| Crystal | Symmetry | System | expt. | Theory | Result |
|---|---|---|---|---|---|
| O'3-NaNiO2 | - | -2.4% biaxial strain in the (001) plane | unstrained NaNiO2 (monoclinic Jahn-Teller distorted layered structure, C2/m): ordered moment = 1 μB (powder, for Ni, neutron diffraction) | LDA | DOS within ~0.2 eV of E_F 0.316 states/eV per atom; average band velocity magnitude at E_F 1.421 10⁵ m/s; DOS spin polarization near E_F 78.99 %; maximum atom-resolved spin moment 0.694 Bohr magnetons |
| Hg3Zn3SeTe5 | P3m1, no. 156 | +0.5% biaxial strain in the (0001) plane | - | Stillinger-Weber (force field) | cell volume per atom 30.0 Å³ per atom |
| Bi2Se3 | - | 2D slab | - | MS2 | E_vac − E_CBM 5.13 eV |
| ordered Mo0.5W0.5S2 | - | 2D slab | - | PBE | theoretical direct gap E_g,dir 1.713 eV |